Simulation summary

| Crystal | Space group | Case | Method | Remark | Result | expt. |
|---|---|---|---|---|---|---|
| HgP4(010) surface | #14 | 15.6 Å thick film | PBE0@PBE | - | theoretical band gap 1.75 eV | - |
| PdSeS | Pca21 | - | revPBE | doubtful: it includes the strain energy of another functional's geometry | E_form -0.15 eV per atom | - |
| In4AlGaSb6 | #6 | - | PBEsol | - | alloy formation enthalpy from the Pm parent compounds In2GaSb3 and In2AlSb3 0.325 meV atom⁻¹ | - |
| ordered Hf0.5Zr0.25Ti0.25NBr | #42 | two-dimensional (2D) nanosheet, 2L | MACE-MPA-0+D3(BJ) (machine-learned potential) | - | cleaving energy 0.22 J m⁻² | - |
| KNa4Ba | #187 | hafnium dopant on a sodium site (Hf(Na)) (site 1 of 3), x_Hf = 12.5% | PBEsol | - | unit-cell parameter c 11.77 Å; average distance from the dopant site to its 6 nearest neighbors 3.518 Å; change in average atomic volume -9.210 % | - |
| FeNiAs4 | R-3m | (11-20) surface, 4.1 Å film | RPBE | doubtful: it includes the strain energy of another functional's geometry | surface energy 0.30 J m⁻² | - |
| 1T-PtSe2 | - | - | PBE+D3(BJ) | - | DOS at the Fermi level 0.286 states/eV per atom; average band velocity magnitude at EF 4.084 10⁵ m/s | - |
| B20 CoGe | P213 | (001) surface, 9.3 Å film | LDA | doubtful: it includes the strain energy of another functional's geometry | surface energy 1.76 J m⁻² | - |
| GeSiO4 | P21 | (001) surface, 21.1 Å film | RPBE | doubtful: it includes the strain energy of another functional's geometry | surface energy 1.32 J m⁻² | - |
| Cd2ZnTe3(11-20) surface | #156 | 4.5 Å thick film | PBEsol | - | electron affinity χ 3.29 eV | - |
| ordered In0.4Ga0.4Al0.2Sb(11-20) surface | #160 | 9.0 Å thick film | r2SCAN | - | ionization potential 4.85 eV | - |
| α-quartz BeF2 | #152 | aluminum dopant on a beryllium site (Al(Be)), 1 of 9 replaced | r2SCAN | - | substitution energy 2.51 eV | - |
| Co2PtNi2(11-20) surface | #160 | 3.9 Å thick film | PBEsol | - | magnetic moment 1.12 μB/atom | - |
| LaZr3Si4 | #6 | niobium dopant on a zirconium site (Nb(Zr)) (site 2 of 3), 8.33% Nb-doped, at a (001) biaxial strain of -0.75% (ordered structure's axes) | PBE | - | density of states within about 0.4 eV of the Fermi energy 0.451 states/eV per atom | - |
| LaLuRh6B4 | P6/mmm | - | optB88-vdW | - | density of states within about 0.4 eV of the Fermi energy 0.385 states/eV per atom | - |
| Li2HfWO6 | #146 | scandium dopant on a hafnium site (Sc(Hf)), 1 of 4 replaced | PBE | - | theoretical widest DOS gap near the Fermi level EF 2.946 eV; theoretical energy gap between occupied and unoccupied states 0.000 eV | - |
| LiGe | I41/amd | (001) surface, 11.4 Å film | PBE | doubtful: it includes the strain energy of another functional's geometry | surface energy 0.43 J m⁻² | - |
| beta-Si3N4(0001) surface | #176 | 5.9 Å thick film | HSE06@PBE | - | theoretical Eg^dir 3.639 eV | bulk Si3N4 (Fd-3m): band gap = 5.05 eV |
| PtGeSb2Te5 | P3m1 | - | rev-vdW-DF2 | - | lattice parameter a 4.161 Å; unit-cell parameter c 16.91 Å | - |
| YNbSi4 | #38 | neutral carbon in an interstitial position (C(i)), pure-element reservoirs, 30-atom supercell | PET-MAD-S 1.6 (machine-learned potential) | - | defect formation energy 2.21 eV | - |
| ordered Mg0.25Cd0.75O | #221 | - | PBEsol | - | bulk modulus B0 141 GPa | - |
| Si4C3Sn | #6 | - | PBEsol | - | volume per atom 13.4 Å³/atom | - |
| GeO2 | - | film, in (100) orientation,, ~11 Å thick, outermost O replaced by Se | PBE | - | electron work function 4.59 eV | - |
| NbW2MoSe8 | #25 | neutral molybdenum on the tungsten site (Mo(W)) (site 1 of 2), 24-atom host supercell | GFN1-xTB (tight binding) | - | density of states within about 0.4 eV of the Fermi energy 0.304 states/eV per atom | - |